Simulation summary

Crystal; Symmetry; System; expt.; Method; Remark; Result
ordered ZnS0.4Se0.6; Cm; Ga on the Zn site (site 3 of 3), 1/15 substitution; ZnS0.4Se0.6 (alloy, F-43m): band gap 2.83 eV (film, optical transmittance); OFR2; doubtful: the moment doesn't fit the electron count, so bands are partly filled on this k-mesh; "theoretical widest band gap in the vicinity of the Fermi level 1.278 eV; theoretical energy gap between occupied and unoccupied states 0.000 eV"
Zn5AgAu8; I-4; Mg on the Zn site (site 1 of 2), 1/10 substitution; -; hybrid DFT (HSE06); -; DOS near E_F (about ±0.4 eV) 0.239 states/eV per atom
PdNiGeSi; Pmc21; -; -; DFT (PBEsol); -; heat of formation -0.51 eV per atom
Ba2V2Ni2AsP3; C2; -; -; SOGGA; -; "DOS near E_F (about ±0.4 eV) 0.550 states/eV per atom; DOS spin polarization near E_F 32.45 %; largest atomic spin magnetic moment 1.015 μB"
CuYCd; P-62m; -; -; LAK; -; DOS near E_F (about ±0.4 eV) 0.662 states/eV per atom
SnGa3V12; Pmmm; -; -; r2SCAN+SOC; -; DOS near E_F (about ±0.4 eV) 1.286 states/eV per atom
MgLu2Ge2; P4/mbm; -; -; DFT (PBEsol); -; heat of formation -0.76 eV per atom
ordered Ga0.5Al0.5P0.75As0.25; Pm; -; -; r2SCAN+D4; -; "theoretical widest band gap in the vicinity of the Fermi level 1.710 eV; theoretical energy gap between occupied and unoccupied states 1.710 eV"
Al4AgNiCo2; C2/m; Ir on the Co site, 1/8 substitution; -; DFT (PBEsol); -; DOS near E_F (about ±0.4 eV) 0.459 states/eV per atom
dicalcium plumbide; Pnma; (100)-oriented surface, slab thickness = 7.4 Å; bulk Ca2Pb (Pnma): band gap 0.46 eV (temperature dependence of resistivity); vdW-DF2; doubtful: the gap is so narrow that the bands may be crossed or inverted; theoretical energy gap 0.07 eV
GaPtSc; P-6m2; neutral Ga vacancy defect, 36 atoms per supercell; -; r2SCAN+rVV10; doubtful: the cells may differ in a second way, such as a distortion that only some of them made, so their differences needn't come from the stated change; DOS near E_F (about ±0.4 eV) 0.541 states/eV per atom
PtAu3; Pmm2; neutral Au vacancy (site 1 of 3), 32-atom cell; -; r2SCAN+rVV10; -; DOS near E_F (about ±0.4 eV) 0.415 states/eV per atom
Ag2Au6Mn; C2/m; (001)-oriented surface, slab thickness = 16.4 Å; -; DFT (r2SCAN); -; "mean nearest-neighbour distance 2.847 Å; slab thickness d between the centres of the outermost atoms 15.42 Å; shortest nearest-neighbor distance 2.816 Å"
CdZn3Te4; P-4m2; Sb substituting for Te (next to 2 Cd and 2 Zn), 1 in 16; -; DFT (LDA); -; substitutional energy 1.32 eV
ZrMnNa2Se4; P2/m; -; -; PBEsol+DMFT; not the ground state; "long-time d-shell moment in the paramagnet (maximum over sites) 4.781 μB; largest instantaneous d-electron local moment 4.804 μB"
NiMoAs; P-62m; (10-10)-oriented surface, slab thickness = 5.2 Å; -; DFT (PBEsol); -; surface energy 2.08 J/m²